crystal  space group  system  theory  result  measured
ZnAl2SnP4  I-4  H_i  r²SCAN  volume that one added H atom takes up 11.2 Å³; change of the cell's net moment with one H atom added 0.00 μB  -
NdFeO3  Pnma  -  r2SCAN+U  formation energy -2.81 eV per atom  formation enthalpy = -1362 kJ/mol (298.15 K)
Ba4Zr4Al14Te  P2/m  -  GGA-PBEsol  formation energy -0.43 eV per atom  -
Ba24Rh(BO3)8P7  P-3m1  -  r²SCAN  shear modulus 29 GPa; Young's modulus 73 GPa  -